{"formula": "HfWSi2C4", "sg": "P3m1", "xc": "BLYP", "D(E) averaged from about 0.2 eV below to about 0.2 eV above EF [states/eV per atom]": 0.317}
{"formula": "CuAl", "sg": "No. 221", "xc": "DFT (LDA)", "average volume per atom [Å^3/atom]": 12.6, "lab value": "CuAl (C2/m): volume = 14.03 Å³/atom (diffraction)"}
{"formula": "Cr₃Ge", "sg": "No. 223", "case": "-1.5% equibiaxial strain in (111)", "xc": "DFT-PBEsol", "D(E) averaged from about 0.2 eV below to about 0.2 eV above EF [states/eV per atom]": 0.734, "E_strained − E_unstrained [meV per atom]": 7.858, "direction-averaged in-plane stress σip (positive for tension) [GPa]": -7.470}
{"formula": "thortveitite (scandium disilicate)", "sg": "No. 12", "case": "+3% equibiaxial strain in (100)", "xc": "hybrid DFT (HSE06)", "theoretical minimum direct band gap [eV]": 6.191, "E_strained − E_unstrained [meV per atom]": 17.39, "direction-averaged in-plane stress σip (positive for tension) [GPa]": 8.001}
{"formula": "ordered Hf₀.₅Zr₀.₅Mn₂", "sg": "No. 216", "xc": "DFT (r2SCAN)", "magnetic moment per atom [μB/atom]": 0.76}
{"formula": "Sr2STe", "sg": "R-3m", "xc": "DFT-PBEsol", "softest optical mode frequency at q = 0 (negative if unstable) [cm⁻¹]": 98.66, "average κL at 300 K [W m⁻¹ K⁻¹]": 3.855, "lattice contribution to the thermal conductivity normal to the c axis at 300 K [W m⁻¹ K⁻¹]": 3.565, "lattice thermal conductivity κL along c at 300 K [W m⁻¹ K⁻¹]": 4.435, "average lattice thermal conductivity of the isotopically pure crystal at 300 K [W m⁻¹ K⁻¹]": 3.911}
{"formula": "BaZnOSe", "sg": "No. 156", "case": "cell parameters taken from BaZnOTe", "xc": "DFT (r2SCAN)", "softest optical mode frequency at q = 0 (negative if unstable) [cm⁻¹]": 64.82}
{"formula": "Hf₂ZrCu", "sg": "No. 123", "xc": "DFT (r2SCAN)", "bulk resistivity × MFP, basal plane [10⁻¹⁶ Ω m²]": 15.35, "ρλ product along [001] [10⁻¹⁶ Ω m²]": 39.38}